Simulation summary

[our DFT code (PBE)] Ir(111) with a surface layer of Cu3Au (T = 400 °C, strain = +1.5%): lowest exchange energy with the second layer = 0.94 eV, CO adsorption energy = -0.912 eV, M-CO stretch of atop CO = 400 cm⁻¹, C-O stretch of atop CO = 2053 cm⁻¹
[r²SCAN] Si: the Si(001) surface with 3 F added, structure b0271a: energy from the start = -1.42 eV
[PBEsol] ZrSn3O8 in P2: volume = 12.0 Å³/atom
[r²SCAN+rVV10] TlCdAsS3 in Cmce, (001) surface: semilocal ionisation energy = 4.77 eV, semilocal electron affinity = 2.87 eV
[the learned potential PET-MAD, at its own relaxed structure and not DFT's] As2 Cu2 Lu1 in Cmcm: volume in a learned potential, at its own relaxed structure = 16.48 Å³ per atom, formation energy in a learned potential, at its own relaxed structures = -0.635 eV per atom, energy above rivals in a learned potential, at its own relaxed structures = 53 meV per atom
[r²SCAN+rVV10] Ge1 La1 Ni1 in P4/nmm: density = 7.26 g/cm³, energy above competing phases = 47 meV/atom, cohesive energy = 5.12 eV/atom, states at Fermi level = 0.77 per eV per atom
[r²SCAN+rVV10] Cs1 In1 S3 in P2_1/c: net moment = 0.00 μB/atom
[r²SCAN] DyNiPt3Al5 in Cm: energy of formation = -0.90 eV/atom
[VASP (PBEsol with hybrid band edges)] GaAs–GaP alloy (30% GaP) doped with Mg to 10^17 cm⁻³, grown at 900 °C, anion share 0.5 and a hydrogen partial pressure of 10^−1 bar, with a post-growth anneal at 475 °C: log10 of the holes per cm³ = 16.98, acceptor level = 0.0260 eV, supersaturation = -0.706 eV
[our DFT code (r²SCAN)] niobium-doped WS2 with a dopant concentration of 10^20.17 cm⁻³, annealed at 600 °C after growth at 950 °C, an anion share of 0.6 and a hydrogen partial pressure of 10^−3.5 bar (remark: hydrogen from H2 or its compound with the anion, whichever gives it the lower chemical potential; an upper limit): log10 of the compensating charge per cm³ = 12
[PBEsol] 3 µm of 2H-GaN, doped to 1e16 cm⁻³: energy above the binaries = 0.0 meV per atom
[r²SCAN] rhombohedral LaGaO3 in R-3c, (11-20) surface: surface energy = 1.19 J/m2
[PBE] Ba1 Pt3 Th2 in Cmcm: energy of formation = -1.07 eV/atom
[BEEF-vdW, with faces that a learned potential relaxed and DFT didn't] Cl1 H1 Sc2 in P3m1, face: (0 0 1): formation energy of a 5 nm particle, from slabs that a learned potential relaxed and DFT didn't = -0.826 eV per atom
[HSE06+D3] Ga1 In1 S3 in P-3m1: volume = 21.5 Å³/atom
[our DFT code (r²SCAN)] Sc3Si5-contacted silicon at a doping level of 3×10²⁰/cm³: Fermi level's depth in the slab's own bands = 0.00 eV, log10 of the n-type contact resistivity = -9.37 Ω cm², log10 of the p-type contact resistivity = -8.13 Ω cm²
[r²SCAN] Au3 Mg2 O6 Pa1 in P6_322: volume = 14.1 Å³/atom
[r²SCAN] Lu1 Mo4 Na5 O16 in I4_1/a: net moment = 0.00 μB/atom
[PBEsol] B2 Tc2 Th1 in Fddd: energy of formation = -0.33 eV/atom
[r²SCAN] YScGe2 in Pmmn: volume = 20.9 Å³/atom
[r²SCAN] ScNbO4 in I-4: electronic permittivity = 5.15, lowest optical vibration at Γ = 67 cm⁻¹, highest vibration at Γ, with the longitudinal shift = 844 cm⁻¹
[r²SCAN] Al6 Au2 C5 V10 in R-3m: energy of formation = -0.54 eV/atom
[r²SCAN] KTbS2 in R-3m: volume = 26.1 Å³/atom; vs lab value: volume = 25.94 Å³/atom (295 K, diffraction)
[r²SCAN+rVV10] Cu1 Sc1 Te2 in I-42d: energy of formation = -0.71 eV/atom
[r²SCAN] YRhIrSi2 in P4/nmm: density = 8.96 g/cm³, energy above competing phases = 7 meV/atom, cohesive energy = 6.39 eV/atom, states at Fermi level = 0.40 per eV per atom
[r²SCAN] rock-salt cadmium monoxide: net moment = 0.00 μB/atom
[r²SCAN+rVV10] ordered Mg0.5Zn0.5Te in I-42d: volume = 30.9 Å³/atom
[r²SCAN+rVV10] barium disulfide (BaS2) in C2/c, (1 0 -1)-oriented surface: ionization energy = 5.00 eV
[r²SCAN] Cs1 H3 Sr1 in Pm-3m: volume = 23.0 Å³/atom
[r²SCAN] Co2 P2 Sm1 in I4/mmm (remark: 4f moments left out; the magnetic order is undecided): largest atomic moment = 0.88 μB, magnetisation = 0.27 T, size of the spin polarisation at Fermi level = 1 %, lead of parallel spins over the best other order = 0.0 meV per magnetic atom
[r²SCAN+D4] cadmium dichloride (CdCl2) in R-3m: theoretical band gap = 4.17 eV; vs lab value: band gap = 6.4 eV (single crystal, near-normal-incidence reflectance)
[VASP (PBEsol with hybrid band edges)] sample of Cu2O with 10^17.41 Li and 10^19.2 F dopant atoms per cubic centimeter that was grown at 1100 °C (anion share 1, hydrogen pressure 10^0 bar) before annealing at 490 °C (remark: hydrogen from H2 or its compound with the anion, whichever gives it the lower chemical potential): acceptor level = 0.145 eV